Cu6Au3Be2Zn4 (C2/m) by r²SCAN → formation energy -0.09 eV per atom
CsLa₄InTe₄ (R3̄m, no. 166) by r²SCAN+rVV10 → formation energy -1.53 eV per atom
orthorhombic RbClO₄ by r²SCAN+rVV10 → V/N 16.0 Å³ per atom [measured: volume 16.82 Å³/atom (diffraction)]
CsSbO2 (C2/c) by r²SCAN+rVV10 → formation energy -1.68 eV per atom
NaBa₄SiS₄ (C2, no. 5) by r²SCAN → total magnetic moment per atom 0.00 μB/atom
Ni₂Pt₂Zn₃Ge (P4/mmm, no. 123) by r²SCAN → bulk modulus K 177 GPa
IrPd₇Bi₂Sb₆ (P3̄m1, no. 164) by r²SCAN → total magnetic moment per atom 0.00 μB/atom
La₈RuTa₇O₃₁N (100) surface (P1, no. 1) by r²SCAN → surface energy σ 1.10 J/m²
VSeS (Imma, no. 74) by r²SCAN → formation energy -0.88 eV per atom
LiMgGeS3 (P-31m) by HSE06 → calculated minimum vertical gap between the valence and conduction bands 3.27 eV, calculated E_gap with SO coupling 3.20 eV [measured: LiMgGeS3 (phase not stated): band gap 3.18 eV]
Ta₄Ni₃Os₃Rh₂ (010) surface (Pm, no. 6), spin-restricted by r²SCAN → surface energy σ 2.76 J/m²
Li₂AcInSe₄ (P3₁21, no. 152) by r²SCAN → calculated density 5.19 g cm⁻³, energy above the lowest-energy combination of other phases 70 meV/atom, E_coh 3.87 eV per atom